HSE12s gives IrUSi3 (space group No. 107) a magnetic moment per atom of 0.55 μB per atom. Experiment gives IrUSi3 (I4mm) a saturation moment per atom of 0.132 μB (single crystal, in a saturating field, along c, 2 K, magnetisation).
PET-MAD-S 1.6 (machine-learned potential) gives ZnCu2I4 (space group No. 121) an E_f of -0.55 eV/atom.
PBEsol gives W6Mo (space group C2/m) a V/N of 15.6 A^3/atom.
PBEsol predicts that a (10-10)-oriented surface of AlPdTi (space group No. 194) (3.8 Å film) has a work function of 4.64 eV.
PET-OMat-S (machine-learned potential) predicts that a (110)-oriented surface of WV3 (space group No. 225) (10.6 Å film) has a surface formation energy of 2.55 J m⁻².
SevenNet-l3i5 (machine-learned potential) predicts that Sc2KRbAs2O (space group No. 107) has an elastic stiffness c44 of 11.16 GPa, a νH of 0.243, a polycrystalline P-wave velocity of 4.119 km s⁻¹, a polycrystalline shear wave velocity of 2.399 km s⁻¹ and a Debye characteristic temperature from elastic data of 274.0 K.
r2SCAN+D3(BJ) gives P substituting for S (next to 2 Mo and 1 Zr) in Zr2WMoS8 (space group Pmm2) (1 in 16) a unit-cell parameter a of 3.391 Å, a b-axis lattice constant of 12.14 Å, a unit cell dimension c of 5.949 Å, an average distance from the dopant site to its 3 nearest neighbors of 2.335 Å and a relative change in volume per atom of 1.916 %.
WC predicts that a (111)-oriented slab of Rh3Ta (about 11 Å thick) has a calculated electronic band gap of 0.00 eV.
GFN1-xTB (tight binding) predicts that CGe3 (space group Pmmn) has an electronic density of states near the Fermi level (within about 0.4 eV) of 0.052 states/eV per atom, a VRH shear modulus G of 48.82 GPa, a Young's modulus (Voigt–Reuss–Hill average) of 125.5 GPa, a frequency of the highest optical mode at Γ in the computed cell of 529.9 cm^-1, a νH of 0.286 and a hardness (Vickers, empirical estimate) of 7.372 GPa.
MS1 gives ordered BeSn0.5Si0.5As2 (space group No. 82) a V/N of 20.7 A^3/atom.
HISS+SOC predicts that a sheet of ScTaO4 (space group P2/m) (2 layers) has a spectral absorptance of the suspended film at a wavelength of 589 nm of 0.000 % and a spectral absorptance of the suspended film at a wavelength of 193 nm of 2.276 %.
BEEF-vdW predicts that a (10-10)-oriented surface of Pd2Ca6Ge (space group No. 189) (13.4 Å film) has a work function of 2.95 eV.